DFT results

At the HSE06+D3 level, Ga2TeSe in R3m, no. 160 (+3% equibiaxial strain in (0001)) shows a unit-cell parameter a of 4.044 Å, a c-axis length of 24.60 Å, a mass density of 4.948 g/cm³, an average nearest-neighbor distance of 2.527 Å, a shortest center-to-vertex distance in the Se coordination polyhedron of 2.551 Å and a longest Se–neighbour distance in the first coordination sphere of 2.551 Å.

At the r²SCAN level, Al6WMoTi4 in C2/m, no. 12 (uniaxial [010] strain of +0.8%) shows a unit-cell parameter a of 8.124 Å, a b-axis lattice constant of 8.475 Å, a c-axis length of 5.821 Å, a mass density of 5.598 g/cm³, an average nearest-neighbor distance of 2.695 Å and a shortest center-to-vertex distance in the W coordination polyhedron of 2.685 Å.

In the lab, BiKO2 (C2/c) shows a = 7.831, b = 7.909, c = 5.969 Å (single crystal, single-crystal diffraction, on the paper's own axes). At the r²SCAN level, BiKO2 in C2/c, no. 15 (+1% equibiaxial strain in (010)) shows a unit-cell parameter a of 7.933 Å, a b-axis lattice constant of 7.874 Å, a c-axis length of 6.026 Å, a mass density of 6.030 g/cm³, an average nearest-neighbor distance of 2.249 Å and a shortest center-to-vertex distance in the Bi coordination polyhedron of 2.088 Å.

As measured, CuGaO2 (R-3m) has a density of 6.034 g/cm³ (X-ray). At the r²SCAN level, 2H-copper gallium oxide in P6_3/mmc, no. 194 shows a unit-cell parameter a of 2.973 Å, a c-axis length of 11.46 Å, a mass density of 6.254 g/cm³ and an average nearest-neighbor distance of 1.890 Å.

According to HSE, SnGa2MgAs4 in I-42m, no. 121 has a unit-cell parameter a of 5.854 Å, a c-axis length of 11.77 Å, a mass density of 4.792 g/cm³, an average nearest-neighbor distance of 2.514 Å and a mean interatomic distance between gallium and its 4 nearest neighbouring atoms of 2.487 Å.

At the r²SCAN level, Zn4CdS2Te3 in R3m, no. 160 shows a unit-cell parameter a of 4.198 Å, a c-axis length of 51.24 Å, a mass density of 5.229 g/cm³ and an average nearest-neighbor distance of 2.480 Å.

According to r²SCAN, Zn3Mg2O5 in I4/mmm, no. 139 has a unit-cell parameter a of 3.005 Å, a c-axis length of 21.22 Å, a mass density of 5.628 g/cm³, an average nearest-neighbor distance of 2.115 Å, a shortest center-to-vertex distance in the Zn coordination polyhedron of 2.115 Å and a longest Zn–neighbour distance in the first coordination sphere of 2.145 Å.

At the r²SCAN level, Ni6VTa in Cmmm, no. 65 (uniaxial [100] strain of +2%) shows a unit-cell parameter a of 5.120 Å, a b-axis lattice constant of 7.190 Å, a c-axis length of 5.022 Å, a mass density of 10.49 g/cm³, an average nearest-neighbor distance of 2.477 Å and a shortest center-to-vertex distance in the V coordination polyhedron of 2.511 Å.

At the r²SCAN level, HfAg2LiNaS4 in P-42m, no. 111 shows a unit-cell parameter a of 6.047 Å, a c-axis length of 6.109 Å, a mass density of 4.107 g/cm³, an average nearest-neighbor distance of 2.502 Å, a shortest center-to-vertex distance in the Hf coordination polyhedron of 2.395 Å and a longest Hf–neighbour distance in the first coordination sphere of 2.395 Å.

According to r²SCAN, BeCdO2 in Pmn21 has a unit-cell parameter a of 3.000 Å, a c-axis length of 4.034 Å, a mass density of 6.231 g/cm³, an average nearest-neighbor distance of 1.763 Å and a shortest Cd nearest-neighbor distance of 2.169 Å.

When Bi2O3 (Pccn) is measured, a = 4.955, b = 12.73, c = 5.585 Å (293 K, diffraction, on the paper's own axes). At the r²SCAN level, ε-Bi2O3 in Pccn (-3% biaxial strain in the (100) plane) (remark: doubtful: two programs disagree under PBEsol) shows a unit-cell parameter a of 5.307 Å.

According to HSE, TiSiC2 in P3m1 has a unit-cell parameter a of 3.230 Å, a c-axis length of 5.102 Å, a mass density of 3.600 g/cm³, an average nearest-neighbor distance of 1.912 Å, a shortest center-to-vertex distance in the Ti coordination polyhedron of 1.964 Å and a longest Ti–neighbour distance in the first coordination sphere of 2.100 Å.

According to r²SCAN+D3(BJ), Hf3Se2 in I4/mmm, no. 139 has a unit-cell parameter a of 3.536 Å, a c-axis length of 16.81 Å, a mass density of 10.96 g/cm³, an average nearest-neighbor distance of 2.737 Å, a shortest center-to-vertex distance in the Se coordination polyhedron of 2.709 Å and a longest Se–neighbour distance in the first coordination sphere of 2.851 Å.

Experiment gives Sc2O3 (cubic, Ia-3) a density of 3.86 g/cm³ (293 K). According to r²SCAN, Gd2S3-type scandium oxide has a unit-cell parameter a of 5.613 Å, a b-axis lattice constant of 3.049 Å, a c-axis length of 12.07 Å, a mass density of 4.436 g/cm³, an average nearest-neighbor distance of 2.093 Å and a mean interatomic distance between scandium and its 7 nearest neighbouring atoms of 2.202 Å.

At the r²SCAN level, MgHgZn3S5 in R3m shows a unit-cell parameter a of 3.909 Å, a c-axis length of 48.44 Å, a mass density of 4.518 g/cm³ and an average nearest-neighbor distance of 2.365 Å.

In experiments on unstrained CoSi2 (fluorite type, Fm-3m), a = 5.376 Å. In experiments on unstrained CoSi2 (fluorite, Fm-3m), the density is 4.94 g/cm³ (pycnometry). At the r²SCAN level, fluorite-type CoSi2 in Fm-3m (-1% uniaxial strain along [111]) shows a unit-cell parameter a of 5.307 Å, a mass density of 5.117 g/cm³, an average nearest-neighbor distance of 2.290 Å, a shortest center-to-vertex distance in the Si coordination polyhedron of 2.290 Å, a longest Si–neighbour distance in the first coordination sphere of 2.301 Å and an average strain perpendicular to the loading direction of 0.265 %.

When Li2O (Fm-3m) is measured, the density is 2 g/cm³ (293 K). At the r²SCAN level, anticotunnite lithium oxide shows a unit-cell parameter a of 5.055 Å, a b-axis lattice constant of 3.090 Å, a c-axis length of 5.813 Å, a mass density of 2.186 g/cm³ and an average nearest-neighbor distance of 1.939 Å.

At the r²SCAN level, Mg2SrP2 in P-3m1, no. 164 shows a unit-cell parameter a of 4.294 Å, a c-axis length of 7.256 Å, a mass density of 2.841 g/cm³, an average nearest-neighbor distance of 2.704 Å, a shortest center-to-vertex distance in the Mg coordination polyhedron of 2.594 Å and a longest Mg–neighbour distance in the first coordination sphere of 2.629 Å.

At the r²SCAN level, PdCo3Ni2 in P-6m2, no. 187 shows a unit-cell parameter a of 2.547 Å, a c-axis length of 12.28 Å, a mass density of 9.644 g/cm³, an average nearest-neighbor distance of 2.471 Å, a shortest center-to-vertex distance in the Co coordination polyhedron of 2.455 Å and a longest Co–neighbour distance in the first coordination sphere of 2.649 Å.

According to rVV10, ZrSn2F8 in C2/m, no. 12 (-2.4% equibiaxial strain in (001)) has a unit-cell parameter a of 10.13 Å, a b-axis lattice constant of 7.516 Å, a c-axis length of 5.130 Å, a mass density of 4.282 g/cm³, an average nearest-neighbor distance of 2.091 Å and a shortest center-to-vertex distance in the Sn coordination polyhedron of 2.194 Å.

When unstrained Co2MnGa (L21 full Heusler, Fm-3m) is measured, a = 5.77 Å (300 K, powder XRD). At the r²SCAN level, Heusler Co2MnGa in Fm-3m (+1% biaxial strain in the (111) plane) shows a unit-cell parameter a of 5.707 Å, a mass density of 8.667 g/cm³, an average nearest-neighbor distance of 2.448 Å, a shortest center-to-vertex distance in the Ga coordination polyhedron of 2.448 Å, a longest Ga–neighbour distance in the first coordination sphere of 2.479 Å and a (111) out-of-plane strain of -0.390 %.

According to HSE, Mg4RbSb3 in P4/mmm, no. 123 (under 2 GPa pressure) has a unit-cell parameter a of 4.626 Å, a c-axis length of 10.89 Å, a mass density of 3.905 g/cm³, an average nearest-neighbor distance of 2.943 Å, a shortest center-to-vertex distance in the Sb coordination polyhedron of 2.790 Å and a longest Sb–neighbour distance in the first coordination sphere of 2.935 Å.

At the r²SCAN level, Pb3Ca2O8 in C2/m, no. 12 (under 15 GPa pressure) shows a unit-cell parameter a of 11.02 Å, a b-axis lattice constant of 6.433 Å, a c-axis length of 5.370 Å, a mass density of 7.797 g/cm³, an average nearest-neighbor distance of 2.137 Å and a shortest center-to-vertex distance in the Ca coordination polyhedron of 2.236 Å.

When Cu2GeSe3 (Imm2) is measured, a = 3.96, b = 11.86 Å (diffraction, on the paper's own axes). When unstrained Cu2GeSe3 (Imm2) is measured, the density is 5.57 g/cm³. At the r²SCAN level, orthorhombic copper germanium selenide (+0.5% equibiaxial strain in (010)) shows a unit-cell parameter a of 4.007 Å, a b-axis lattice constant of 11.68 Å, a c-axis length of 5.565 Å, a mass density of 5.567 g/cm³, an average nearest-neighbor distance of 2.390 Å and a shortest center-to-vertex distance in the Se coordination polyhedron of 2.378 Å.

At the r²SCAN level, In6P2As3Sb in P-4m2, no. 115 shows a unit-cell parameter a of 4.329 Å, a c-axis length of 18.30 Å, a mass density of 5.314 g/cm³ and an average nearest-neighbor distance of 2.629 Å.

According to r²SCAN+D3(BJ), V3S2 in I4/mmm (at 3 GPa) has a unit-cell parameter a of 3.060 Å, a c-axis length of 14.63 Å, a mass density of 5.260 g/cm³, an average nearest-neighbor distance of 2.376 Å, a shortest center-to-vertex distance in the S coordination polyhedron of 2.364 Å and a longest S–neighbour distance in the first coordination sphere of 2.424 Å.

At the r²SCAN level, Pb2SSe in C2/m, no. 12 (-1% equibiaxial strain in (001)) shows a unit-cell parameter a of 14.11 Å, a b-axis lattice constant of 4.253 Å, a c-axis length of 7.504 Å, a mass density of 7.880 g/cm³, an average nearest-neighbor distance of 3.003 Å and a shortest center-to-vertex distance in the S coordination polyhedron of 2.979 Å.

At the r²SCAN+D3(BJ) level, SnNbS2Se2 in P-6m2, no. 187 (under 1.5 GPa pressure) shows a unit-cell parameter a of 3.504 Å, a c-axis length of 12.04 Å, a mass density of 5.625 g/cm³, an average nearest-neighbor distance of 2.597 Å, a shortest center-to-vertex distance in the Se coordination polyhedron of 2.681 Å and a longest Se–neighbour distance in the first coordination sphere of 2.681 Å.

According to r²SCAN, ZnCuPdLa in R3m, no. 160 has a unit-cell parameter a of 4.359 Å, a c-axis length of 14.62 Å, a mass density of 7.752 g/cm³, an average nearest-neighbor distance of 2.667 Å, a shortest center-to-vertex distance in the Cu coordination polyhedron of 2.564 Å and a longest Cu–neighbour distance in the first coordination sphere of 3.164 Å.

According to GGA-PBEsol, Au2TeS in Cmc2_1, no. 36 (remark: doubtful) has a unit-cell parameter a of 3.947 Å and a b-axis lattice constant of 11.74 Å.

Measurements on BaZrO3 (perovskite type, Pm-3m) find a density of 6.232 g/cm³ (X-ray cell volume). At the r²SCAN level, BaZrO3 in R-3 shows a unit-cell parameter a of 5.767 Å, a c-axis length of 17.06 Å, a mass density of 5.606 g/cm³ and an average nearest-neighbor distance of 2.179 Å.

At the r²SCAN level, NbTaAu2Ag4S8 in P-4m2, no. 115 shows a unit-cell parameter a of 8.613 Å, a c-axis length of 5.880 Å, a mass density of 5.162 g/cm³, an average nearest-neighbor distance of 2.412 Å and a mean interatomic distance between sulfur and its 4 nearest neighbouring atoms of 2.484 Å.